Computed values

Task: estimate the Stillinger-Weber (force field) result for Cd4HgS5 [R3m] (at 8 GPa) (remark: without LO-TO splitting).
Answer: highest optical phonon frequency at Γ 418 1/cm

Task: estimate the N12 result for ordered Hg0.25Zn0.75Se0.25Te0.75 [#160] (remark: without LO-TO splitting).
Answer: highest optical phonon frequency at Γ 218 1/cm

Task: estimate the DFT-r2SCAN result for ScCu4Al [#216] (remark: without LO-TO splitting).
Answer: highest optical phonon frequency at Γ 340 1/cm

Task: estimate the DFT-HSE06 result for TiMo3 [#71] (remark: without LO-TO splitting).
Answer: highest optical phonon frequency at Γ 309 1/cm

Task: estimate the PET-MAD-S 1.6+D3(BJ) (machine-learned potential) result for Ta3Nb3As3Sb2P [C2] (-0.75% biaxial strain in the (001) plane) (remark: without LO-TO splitting).
Answer: highest optical phonon frequency at Γ 352 1/cm

Task: estimate the rVV10 result for ordered Sn0.8Si0.2S0.8Se1.2 [#156] (remark: without LO-TO splitting).
Answer: highest optical phonon frequency at Γ 405 1/cm

Q: What does PET-OMAD-S (machine-learned potential) give for Al2ScPd3 [P4/mmm] (remark: without LO-TO splitting)?
A: The highest optical phonon frequency at Γ is 299 1/cm.

Task: estimate the PET-MAD-S 1.6 (machine-learned potential) result for BaPtZnGa2 [I-4m2] (remark: without LO-TO splitting).
Answer: highest optical phonon frequency at Γ 197 1/cm

Q: What does DFT-r2SCAN give for ordered Hf1.5Ti0.5Rh [#99] ((001) plane strained biaxially by -2.25%) (remark: without LO-TO splitting)?
A: The highest optical phonon frequency at Γ is 276 1/cm.

Task: estimate the DFT-r2SCAN result for Al2B3N5 [#119] (remark: without LO-TO splitting).
Answer: highest optical phonon frequency at Γ 1143 1/cm

Measurements on unstrained CuAlS2 (I-42d) find a highest zone-centre phonon of 446 cm⁻¹ (single crystal, 300 K, Raman scattering).
Task: estimate the r2SCAN+D3(BJ) result for chalcopyrite CuAlS2 [#122] (under uniaxial strain of +2% in the [001] direction) (remark: without LO-TO splitting).
Answer: highest optical phonon frequency at Γ 451 1/cm

Task: estimate the DFT-r2SCAN result for Ag2GeS3 [#9] ((010) plane strained biaxially by -0.5%) (remark: without LO-TO splitting).
Answer: highest optical phonon frequency at Γ 416 1/cm

Q: What does PET-OMAD-S (machine-learned potential) give for Mg2Pb3S4Se [#160] (remark: without LO-TO splitting)?
A: The highest optical phonon frequency at Γ is 331 1/cm.

Task: estimate the DFT-PBEsol result for ordered In0.25Ga0.75As [#25] (biaxially strained by +1% in the (010) plane, cell otherwise fixed) (remark: without LO-TO splitting).
Answer: highest optical phonon frequency at Γ 254 1/cm

Task: estimate the DFT-r2SCAN result for Ta2AlC [#160] (remark: without LO-TO splitting).
Answer: highest optical phonon frequency at Γ 664 1/cm

Q: What does PET-OMat-S (machine-learned potential) give for Ba2ZnCuAl6 [R-3m] (remark: without LO-TO splitting)?
A: The highest optical phonon frequency at Γ is 401 1/cm.

Q: What does DFT-r2SCAN give for Nb6Mo [#12] (remark: without LO-TO splitting)?
A: The highest optical phonon frequency at Γ is 219 1/cm.

Task: estimate the DFT-PBEsol result for Y2ZrP3 [I4/mmm] (-1% biaxial strain in the (001) plane) (remark: without LO-TO splitting).
Answer: highest optical phonon frequency at Γ 337 1/cm

Q: What does DFT-PBEsol give for CsCdInBr2Cl4 [#5] (at the lattice parameters of CsZnInBr2Cl4) (remark: without LO-TO splitting)?
A: The highest optical phonon frequency at Γ is 265 1/cm.

Task: estimate the PBEsol+D3(BJ)-ATM result for BeCdO2 [#122] (at p = 3 GPa) (remark: without LO-TO splitting).
Answer: highest optical phonon frequency at Γ 741 1/cm

Task: estimate the MACE-MPA-0 (machine-learned potential) result for Ti5Cu3 [#123] (remark: without LO-TO splitting).
Answer: highest optical phonon frequency at Γ 278 1/cm

Task: estimate the DFT-r2SCAN result for Sn3SeTe2 [#164] (remark: without LO-TO splitting).
Answer: highest optical phonon frequency at Γ 142 1/cm

Measurements on unstrained TaAs (non-centrosymmetric body-centred tetragonal, I41md) find a highest zone-centre phonon of 260.9 cm⁻¹ (single crystal, 300 K, polarized Raman scattering).
Task: estimate the vdW-DF2 result for TaAs [#109] (shear strain of +3% between the [001] and [110] directions) (remark: without LO-TO splitting).
Answer: highest optical phonon frequency at Γ 235 1/cm

Task: estimate the DFT-PBEsol result for Al3BN4 [#215] ((110) plane strained biaxially by -0.5%) (remark: without LO-TO splitting).
Answer: highest optical phonon frequency at Γ 765 1/cm

Task: estimate the HISS result for ScFeGa5 [#123] (remark: without LO-TO splitting).
Answer: highest optical phonon frequency at Γ 312 1/cm

Measurements on unstrained PbSe (NaCl type, Fm-3m) find a zone-centre TO phonon of 44 cm⁻¹ (77 K).
Q: What does DFT-r2SCAN give for B1 PbSe ((110) plane strained biaxially by +2.4%) (remark: without LO-TO splitting)?
A: The highest optical phonon frequency at Γ is 34 1/cm.

Task: estimate the DFT-PBEsol result for InAl2GaAsSb3 [Pm] (remark: without LO-TO splitting).
Answer: highest optical phonon frequency at Γ 322 1/cm

Q: What does PET-MAD-S 1.6 (machine-learned potential) give for Sn3Ge2Si [#44] (remark: without LO-TO splitting)?
A: The highest optical phonon frequency at Γ is 366 1/cm.

Task: estimate the DFT-r2SCAN result for SrSnO3 [Imma] (remark: without LO-TO splitting).
Answer: highest optical phonon frequency at Γ 764 1/cm

Q: What does HSEsol give for Co3InAl2 [#123] (remark: without LO-TO splitting)?
A: The highest optical phonon frequency at Γ is 435 1/cm.

Task: estimate the SevenNet-l3i5 (machine-learned potential) result for L10 CoPt [P4/mmm] (-2% uniaxial strain along [001]) (remark: without LO-TO splitting).
Answer: highest optical phonon frequency at Γ 230 1/cm

Task: estimate the DFT-r2SCAN result for Ta3Ge2Sn [#156] (remark: without LO-TO splitting).
Answer: highest optical phonon frequency at Γ 234 1/cm